Cr2I3Br3 [P1] / HSE06 / calculated direct band gap: 2.31 eV
SrCdBiH [R-3m] / r2SCANh / net magnetization: 0.00 Bohr magnetons per atom
lanthanum rhodium aluminum silicide LaRhAl4Si2 [#123] / r²SCAN / V/N: 18.1 Å³/atom
C5H10N2Cl2 [#60] / r2SCAN+D4 / E_f: -0.19 eV atom⁻¹
vanadyl arsenate [#85] / r2SCAN+U / V/N: 12.0 Å³/atom [observed: VO(AsO4) (P21/c): volume 11.92 Å³/atom (298 K, diffraction)]
calcite-type zinc carbonate / r²SCAN / modulus of elasticity in shear: 58 GPa / elastic modulus: 152 GPa
magnesium hafnium fluoride MgHfF6 [#225] / DD-RSH-CAM with spin-orbit coupling / calculated E_g^dir − E_g (DD-RSH-CAM): 0.00 eV
rubidium magnesium iron fluoride Rb2MgFeF6 [#139] / r²SCAN / calculated density: 4.36 g/cm³ / E_compound − E_competing phases: 5 meV/atom / cohesive energy E_c: 4.42 eV atom⁻¹
ScMnNiSb2 [I212121] / r²SCAN / V/N: 20.9 Å³/atom
NpNiB4 [I4/mmm] / r²SCAN (remark: the magnetic order is undecided) / net magnetization: 0.67 Bohr magnetons per atom
potassium lithium telluride K2Li4Te3 [#129] / r²SCAN / net magnetization: 0.00 Bohr magnetons per atom
Gd-Fe-Co-Ni compound Gd3Fe2Co9Ni4 [#191] / r²SCAN / calculated density: 8.93 g/cm³ / E_compound − E_competing phases: 67 meV/atom / cohesive energy E_c: 4.71 eV atom⁻¹ / N(E_F): 0.75 per eV per atom
CoTiAs2O6 [I-42d] / HSE06 / calculated bandgap: 3.78 eV
cesium strontium fluoride Cs2SrF4 [#139] / r²SCAN / calculated density: 4.26 g/cm³ / E_compound − E_competing phases: 19 meV/atom / cohesive energy E_c: 4.38 eV atom⁻¹
Tb3Ni3Ga2 [Cmcm] / PBE (remark: 4f moments left out) / net magnetization: 0.00 Bohr magnetons per atom
strontium magnesium zinc nitride SrMgZnN2 [#62] / HSEsol / V/N: 13.1 Å³/atom